{"compound": "HgZnSSe", "space_group": "R3m", "system": "at 2 GPa", "method": "SevenNet-l3i5+D3(BJ) (machine-learned potential)", "lowest zone-centre optic mode frequency (negative when imaginary) [cm-1]": 28.55}
{"compound": "HfPbSe8Ta2", "space_group": "Cm", "system": "with the lattice vectors of PbTiTa2Se8", "method": "r2SCAN", "remark": "doubtful: so small a gap may close between the k-points", "computed bandgap energy [eV]": 0.09}
{"compound": "GaInSe3", "space_group": "R32", "method": "MACE-MPA-0 (machine-learned potential)", "compression modulus [GPa]": 59}
{"compound": "K6NbPSe8", "space_group": "R3", "method": "r2SCAN", "directionally averaged hole effective mass (harmonic mean) [m_e]": 1.327}
{"compound": "CoFe2Ni2", "space_group": "R-3m", "system": "+1.5% biaxial strain in (0001), no Poisson relaxation", "method": "PBEsol", "⟨d_NN⟩ [Å]": 2.478, "shortest center-to-vertex distance in the Fe coordination polyhedron [Å]": 2.488, "longest Fe bond length in the first coordination shell [Å]": 2.578}
{"compound": "zincblende gallium monoarsenide", "space_group": "F-43m", "system": "uniaxial strain ε = -1% along [111]", "method": "GFN1-xTB (tight binding)", "lowest zone-centre optic mode frequency (negative when imaginary) [cm-1]": 213.6}
{"compound": "cotunnite hafnium(IV) oxide", "space_group": "Pnma", "system": "at 1.5 gigapascals", "expt.": "HfO2 (P21/c) at ambient pressure: volume = 11.53 Å³/atom (diffraction)", "method": "PBE", "mean atomic volume [Å³ per atom]": 10.0}
{"compound": "CdPb4SnTe6", "space_group": "P-3m1", "method": "MACE-MPA-0 (machine-learned potential)", "G_Hill [GPa]": 15.86, "isotropic Young's modulus in the Voigt–Reuss–Hill (VRH) scheme [GPa]": 41.92, "second-order elastic constant C11 [GPa]": 56.99, "second-order elastic constant C12 [GPa]": 30.12, "second-order elastic constant C13 [GPa]": 29.84, "second-order elastic constant C33 [GPa]": 59.13}
{"compound": "Co6Ge5SiZr", "space_group": "P6mm", "system": "+1.5% isotropic strain within the (0001) plane", "method": "MACE-MPA-0 (machine-learned potential)", "strain energy E_s [meV atom⁻¹]": 6.431, "avg. in-plane stress (+ = tension) [GPa]": 5.062}
{"compound": "Mg4GeBr4", "space_group": "P-43m", "method": "PBE", "formation energy per atom [eV per atom]": -0.85}
{"compound": "Ti2GeSi3", "space_group": "P2/c", "system": "+3% biaxial strain in the (001) plane, other dimensions held", "method": "PET-OMAD-S (machine-learned potential)", "strain energy E_s [meV atom⁻¹]": 21.86, "avg. in-plane stress (+ = tension) [GPa]": 7.650}
{"compound": "Co3Fe4Ni", "space_group": "I4/mmm", "system": "-1.2% isotropic strain within the (100) plane", "method": "PBE", "mean atomic volume [Å³ per atom]": 11.4}
{"compound": "AuInMn2", "space_group": "P4/mmm", "system": "+2% biaxial strain in (110), no Poisson relaxation", "method": "PBE", "density of states within about 0.4 eV of the Fermi energy [states/eV per atom]": 0.593, "largest single-site spin moment (m_max) [μ_B]": 3.743, "strain energy E_s [meV atom⁻¹]": 7.853, "avg. in-plane stress (+ = tension) [GPa]": 3.589}
{"compound": "BrCs2I5Sn", "space_group": "I4mm", "expt.": "BrCs2I5Sn (alloy, Fm-3m): band gap = 1.38 eV (film, optical absorption edge)", "method": "PBE", "computed bandgap energy [eV]": 0.35}
{"compound": "Au7Pd", "space_group": "Cmmm", "method": "PBEsol", "density of states within about 0.2 eV of the Fermi energy [states/eV per atom]": 0.327}
{"compound": "PtSn4", "space_group": "Ccce", "method": "r2SCAN", "density of states within about 0.2 eV of the Fermi energy [states/eV per atom]": 0.300}
{"compound": "Hg2S3Sn2Te", "space_group": "Pmmm", "method": "PBEsol", "remark": "doubtful: it includes the strain energy of another functional's geometry", "formation energy per atom [eV per atom]": -0.22}
{"compound": "L10 FeNi", "system": "[110], [001] shear strain component = +5.4%", "method": "PBEsol", "⟨d_NN⟩ [Å]": 2.416, "shortest center-to-vertex distance in the Ni coordination polyhedron [Å]": 2.416, "longest Ni bond length in the first coordination shell [Å]": 2.550}
{"compound": "HfS2", "system": "sheet, +0.75% uniaxial strain in its plane, at right angles to a shortest lattice vector", "method": "HSE06", "IP [eV]": 6.89}
{"compound": "LuTaO4 (lutetium orthotantalate)", "space_group": "I-4m2", "method": "PBE", "directionally averaged hole effective mass (harmonic mean) [m_e]": 2.946, "second-order elastic constant C11 [GPa]": 348.1, "second-order elastic constant C12 [GPa]": 93.37, "second-order elastic constant C13 [GPa]": 120.0, "second-order elastic constant C33 [GPa]": 194.6}
{"compound": "HfN5Ti4", "space_group": "I4/m", "system": "uniaxial strain ε = +1% along [001]", "method": "MACE-MPA-0 (machine-learned potential)", "strain energy E_s [meV atom⁻¹]": 1.470, "tension-positive uniaxial stress [GPa]": 4.570}
{"compound": "cubic caesium lead bromide", "expt.": "C44 = 2.45 GPa (at 420 K, by inelastic neutron scattering, on a single crystal); CsPbBr3 (Pnma): Young's modulus = 15.8 GPa", "method": "MACE-MPA-0 (machine-learned potential)", "G_Hill [GPa]": 7.96, "isotropic Young's modulus in the Voigt–Reuss–Hill (VRH) scheme [GPa]": 21.20, "second-order elastic constant C11 [GPa]": 44.87, "second-order elastic constant C12 [GPa]": 8.96, "second-order elastic constant C44 [GPa]": 4.29, "ν (Hill average)": 0.331}
{"compound": "STeZn2", "space_group": "R3m", "system": "+0.8% isotropic strain within the (0001) plane", "method": "PBE+D3", "remark": "without LO-TO splitting", "maximum zone-center phonon frequency (no LO-TO splitting) [cm-1]": 303}
{"compound": "monoclinic indium(II) selenide", "system": "at 1 gigapascals", "method": "r2SCAN+rVV10", "mean atomic volume [Å³ per atom]": 25.7}
{"compound": "Mg3Zn5O8", "space_group": "Pm", "method": "MACE-MPA-0 (machine-learned potential)", "mean atomic volume [Å³ per atom]": 12.3}
{"compound": "SSeTeZn3", "space_group": "P3m1", "method": "PET-OMat-S (machine-learned potential)", "mean atomic volume [Å³ per atom]": 24.4}
{"compound": "AgGeLi2", "space_group": "R-3m", "system": "at 3 gigapascals", "method": "PBE", "relative volume variation [%]": -5.053}
{"compound": "CaCd4Sb4Ti", "space_group": "P2/m", "method": "RPBE", "mean atomic volume [Å³ per atom]": 28.7}
{"compound": "ScTaFe4", "space_group": "P-3m1", "expt.": "ScTaFe4 (alloy, P63/mmc): ordered moment = 0.32 μB (for Fe, 1.5 K, neutron powder diffraction)", "method": "PBE", "largest single-site spin moment (m_max) [μ_B]": 1.870}
{"compound": "Sr2ZrTiO6", "space_group": "P4/mmm", "method": "HSE06", "computed bandgap energy [eV]": 3.87}
{"compound": "CdZr2", "space_group": "I4/mmm", "method": "PBE", "remark": "doubtful", "in-plane ρ_0 × λ (⊥ c) [10⁻¹⁶ Ω m²]": 12.16}
{"compound": "Cu4Mn2Sc3Si6", "space_group": "Immm", "method": "PBE", "formation energy per atom [eV per atom]": -0.41}